Simulation summary

crystal	symmetry	case	theory	remark	result	measured
RuNiSi2	#4	-	GGA-PBEsol	-	bulk modulus K 233 GPa	-
boron nitride (BN)	#187	nanosheet, 3 ML	r²SCAN+rVV10	-	electron affinity (EA) 1.0 eV	BN (cubic, F-43m): electron affinity -0.3 eV
ZrGeO4	P21/c	-	GGA-PBEsol	-	m_h* (harmonic average over directions) 1.059 m₀; polycrystalline shear modulus in the Voigt-Reuss-Hill approximation 114.6 GPa; aggregate Young's modulus Y (VRH) 294.5 GPa; highest Gamma-point phonon wavenumber of the calculated cell 770.2 cm^-1; Poisson's ratio (Hill) 0.285; v_L (polycrystal) 7.847 km s⁻¹	-
D019 Mg3Sn	-	-	r2SCAN meta-GGA	-	E_f -0.1 eV per atom	-
ordered Ga0.5Al1.5O3	#146	-	r²SCAN+rVV10	-	calculated maximum gap around the Fermi energy 5.769 eV; calculated ε(lowest unoccupied) − ε(highest occupied) 5.769 eV	Ga0.5Al1.5O3 (alloy, R-3c): band gap 7.88 eV (film, XPS energy-loss onset)
PbSiGe10	#1	-	PET-OMat-S (machine-learned potential)	-	volume per atom 22 Å³/atom	-
PtCuAl2	P4mm	Au substituting for Pt, 1 in 8	BLYP	doubtful: it includes the strain energy of another functional's geometry	substitution energy E_sub 1.1 eV	-
ordered LiTa0.5Nb0.5O3	#146	-	GGA-PBE	-	bulk modulus K 115 GPa	-
marcasite-type ruthenium diantimonide(010) surface	-	6.7 Å thick film	HSEsol	doubtful: the step to a band edge, which was taken from another method's bands, may not hold here	electron affinity (EA) 5.0 eV	-
Sn3Si2Ge11	Pm	-	DFT-LDA	-	volume per atom 24 Å³/atom	-
Pt2Mo-type VNi2(110) surface	-	6.1 Å thick film	DFT-LDA	-	vacuum work function 4.9 eV	-
ordered Sn0.5Ge0.25Si0.25	#160	germanium-site antimony, with 25% antimony	DFT-LDA	-	density of states within about 0.4 eV of the Fermi energy 0.252 states/eV per atom	-
YCo2Ge2	#139	-	rev-vdW-DF2	-	density of states within about 0.4 eV of the Fermi energy 0.646 states/eV per atom	-
Co2Al5	#12	-	GGA-PBE	-	calculated band gap 0.0 eV	-
HfMoAs4	#8	-	PET-OMAD-S (machine-learned potential)	-	bulk modulus K 123 GPa	-
FeSb3	Im-3	Bi substituting for Sb, 1 in 24	r2SCAN meta-GGA	-	density of states within about 0.4 eV of the Fermi energy 0.455 states/eV per atom; spin polarisation in the vicinity of the Fermi level -76.45 %; net magnetic moment of the simulation cell (spin only) 7.989 μ_B; maximum atom-resolved spin moment 1.337 μ_B	-
HfSnS4	P-3m1	In substituting for Sn, 1 in 4	r²SCAN+D3(BJ)	doubtful: the moment doesn't fit the electron count, so bands are partly filled on this k-mesh	net magnetic moment of the simulation cell (spin only) 0.708 μ_B; maximum atom-resolved spin moment 0.088 μ_B	-
Ta2SnSe6	#12	-	PBE+D3(BJ)	-	mean interlayer spacing ⟨d⟩ 5.828 Å	-
PdZnAl4	#23	neutral palladium vacancy defect, 24-atom supercell at -1.2% (100) epitaxial strain	GGA-PBE	-	density of states within about 0.4 eV of the Fermi energy 0.358 states/eV per atom	-
PbSiGe2	#160	-	MS2	-	calculated band gap 0.0 eV	-
antimony selenide (Sb2Se3)	#62	nanosheet, 2 ML	HSE06@PBE	-	IP 5.2 eV	Sb2Se3 (orthorhombic, Pbnm setting, Pnma): ionisation energy 5.13 eV ((100) face, XPS valence band edge and secondary electron cut-off)
Zr2CN	#123	-	RPBE	doubtful: it includes the strain energy of another functional's geometry	E_f -1.3 eV per atom	-
ordered AlAs0.5P0.5	#156	neutral aluminum vacancy defect (next to 3 As and 1 P), 32-atom supercell	DFT-LDA	-	calculated maximum gap around the Fermi energy 1.061 eV; calculated ε(lowest unoccupied) − ε(highest occupied) 0.000 eV	-
ordered ZnSe0.2Te0.8	#82	-	HSE06@PBE	-	calculated band gap 2.2 eV	-
rock-salt scandium nitride(001) surface	#225	6.7 Å thick film	GGA-PBEsol	-	E_surf 1.4 J/m2	-
BiSbS3	-	nanosheet	RPBE	doubtful: it includes the strain energy of another functional's geometry	E_f -0.2 eV per atom	-
titanium monosilicide (TiSi)	#65	-	GGA-PBE	-	density of states within about 0.4 eV of the Fermi energy 0.622 states/eV per atom	-
wurtzite cadmium sulfide(10-10) surface	#186	10.7 Å thick film	GGA-PBEsol	-	electron affinity (EA) 4.5 eV	CdS (P63mc): electron affinity 4.5 eV (approximate value)
InGaO3	#148	-	GGA-PBEsol	-	volume per atom 11 Å³/atom	InGaO3 (P63/mmc): volume 11.42 Å³/atom (diffraction)
AuAg9In2	#123	-	GGA-PBEsol	-	E_f -0.1 eV per atom	-
zirconia (ZrO2)	-	(100) slab, approximately 9 Å thick, with Sn on the outermost Zr sites	GGA-PBE	-	electron affinity (EA) 5.2 eV	-
Sn2GeSeTe2	#156	neutral oxygen interstitial, 24-atom cell, μ_i = μ_i(pure element)	MACE-MPA-0 (machine-learned potential)	-	E_f -1.4 eV	-